Calculated properties

Calculations on CdCl2 in R-3m (+0.75% biaxial strain in the (0001) plane) with DFT (LDA) yield a lowest optical phonon frequency at Γ (imaginary shown as negative) of 137.1 cm^-1.
Calculations on Pb5SiSn2 in P3m1, trigonal with RPBE yield a mean density of states in a window of roughly ±0.2 eV centred on EF of 0.273 states/eV per atom.
With DFT (LDA), we obtain for As5Ga6P in P3m1, trigonal a calculated Eg of 0.63 eV.
Calculations on CO4Sn in Cc, monoclinic ((001) in-plane biaxial strain of +2%) with DFT-PBEsol yield an a-axis length of 8.123 Å, a unit cell dimension b of 5.002 Å, a cell parameter along the c axis of 7.653 Å, a density ρ of 4.384 g/cm3, an average nearest-neighbour interatomic distance of 1.487 Å and a shortest C nearest-neighbour distance of 1.367 Å.
Calculations on B2La3N3Ni2 in I4/mmm, tetragonal ((001) in-plane biaxial strain of +2.4%) with DFT (r2SCAN) yield a volume per atom of 14.4 A^3/atom. When unstrained B2La3N3Ni2 (I4/mmm) is measured, the volume is 14.38 Å³/atom (diffraction).
With MACE-MPA-0 (machine-learned potential), we obtain for In2GaPAs2 in Cm (remark: without LO-TO splitting) a highest optical phonon frequency at Γ of 323 cm^-1.
With DFT-PBE, we obtain for Ni2Ag3Al3 in P4mm a mean density of states in a window of roughly ±0.2 eV centred on EF of 0.367 states/eV per atom.
Calculations on InN2Y in P4/nmm, tetragonal with DFT-PBE yield a density ρ of 6.893 g/cm3, an average nearest-neighbour interatomic distance of 2.309 Å, an a-axis length of 3.443 Å, a cell parameter along the c axis of 9.421 Å and an Y-site bond length averaged over the 6 nearest neighbours of 2.421 Å.
Calculations on AgAuPd2 in C2/m, monoclinic (at 15 gigapascals) with DFT-PBE yield a volume per atom of 15.2 A^3/atom.
Calculations on Bi2Te3 in R-3m, rhombohedral with MACE-MPA-0 (machine-learned potential) (remark: doubtful: it includes the strain energy of another functional's geometry) yield a formation energy from the elements of -0.27 eV atom⁻¹. In experiments on it, the formation enthalpy is -0.162 eV/atom.
With MACE-MPA-0 (machine-learned potential), we obtain for LiAuSb in P4/nmm (remark: without LO-TO splitting) a highest optical phonon frequency at Γ of 278 cm^-1.
Calculations on marcasite-type FeP2 with DFT-PBE yield a formation energy from the elements of -0.56 eV atom⁻¹. Measurements on it find a formation enthalpy of -0.763 eV/atom (298 K).
Calculations on AgAs2CaCo in I-4m2, tetragonal with optB88-vdW (remark: doubtful: it includes the strain energy of another functional's geometry) yield a formation energy from the elements of -0.31 eV atom⁻¹.
Calculations on ordered ZnS0.5Se0.5 in P3m1, trigonal ((0001) in-plane biaxial strain of +1.5%) with RPBE yield a calculated minimum direct band gap of 1.389 eV.
With DFT-PBE, we obtain for a sheet of GeSe (on the lattice of GeS) a reciprocal of the direction-averaged inverse hole effective mass of 0.182 m₀.
With SevenNet-l3i5 (machine-learned potential), we obtain for V6GeSi in Pm-3 (+2.4% uniaxial strain along [001]) an energy difference ΔE with respect to the unstrained lattice of 3.507 meV atom⁻¹ and a uniaxial stress σ (positive in tension) of 3.717 GPa.
Calculations on L12 Pt3Ga in Pm-3m (-1.5% uniaxial strain along [111]) with PET-OMat-S (machine-learned potential) yield an energy difference ΔE with respect to the unstrained lattice of 2.544 meV atom⁻¹ and a uniaxial stress σ (positive in tension) of -3.595 GPa.
With DFT-PBE, we obtain for BaSrHf2O6 in P42/mcm a CBM effective mass of 0.55 m₀.
With DFT-PBEsol, we obtain for O6Pb2SeTe in Pm, monoclinic (uniaxial strain ε = -2% along [010]) a volume per atom of 16.0 A^3/atom.
Calculations on BaO3Ta in Pm-3m, cubic with PBE+U yield a volume per atom of 14.0 A^3/atom.
Calculations on osbornite (NTi) ((001) in-plane biaxial strain of -3%) with DFT-PBE yield a density ρ of 5.624 g/cm3, an average nearest-neighbour interatomic distance of 2.060 Å, a shortest Ti nearest-neighbour distance of 2.060 Å, a longest Ti bond length in the first coordination shell of 2.152 Å and an out-of-plane strain normal to (001) of 1.355 %. Measurements on unstrained NTi (face-centred cubic, Fm-3m) find a density of 5.4 g/cm³ (298 K).
With PET-OMAD-S (machine-learned potential), we obtain for Be2Se2Te3Zn3 in R3m, rhombohedral a formation energy from the elements of -0.47 eV atom⁻¹.
Calculations on MnN in Fm-3m, cubic with WC (remark: not the ground state) yield a calculated Eg of 0.00 eV.
Calculations on In6La in P4/nbm, tetragonal with DFT-PBE (remark: doubtful: it includes the strain energy of another functional's geometry) yield a formation energy from the elements of -0.22 eV atom⁻¹.
Calculations on LaCoMnSi2 in I-4m2 with DFT-PBEsol yield a formation energy from the elements of -0.67 eV atom⁻¹.
Calculations on GaPbV6 in Pm-3, cubic with DFT-PBE yield a formation energy from the elements of 0.05 eV atom⁻¹.
Calculations on h-BN in P63/mmc (+0.5% uniaxial strain along [1-100]) with DFT-PBEsol yield a calculated Eg of 3.41 eV. When unstrained BN (hexagonal, P63/mmc) is measured, the band gap is 5.96 eV (indirect).
Calculations on HfO5W in I4mm, tetragonal (at 20 gigapascals) with DFT-PBEsol yield an a-axis length of 5.204 Å, a cell parameter along the c axis of 7.100 Å, a density ρ of 7.640 g/cm3, an average nearest-neighbour interatomic distance of 1.817 Å and a Hf-site bond length averaged over the 5 nearest neighbours of 1.961 Å.
With DFT (LDA), we obtain for Bi2HgPb in P4/mmm, tetragonal a formation energy from the elements of 0.07 eV atom⁻¹.
Calculations on AlClO in Pmmn, orthorhombic with MACE-MPA-0+D3(BJ) (machine-learned potential) (remark: without LO-TO splitting) yield a highest optical phonon frequency at Γ of 775 cm^-1.
With GFN1-xTB (tight binding), we obtain for TaSi5C6 in Pm a volume per atom of 11.7 A^3/atom.
Calculations on Cu3Ni2 in R-3m, rhombohedral with DFT-PBEsol yield a formation energy from the elements of 0.01 eV atom⁻¹.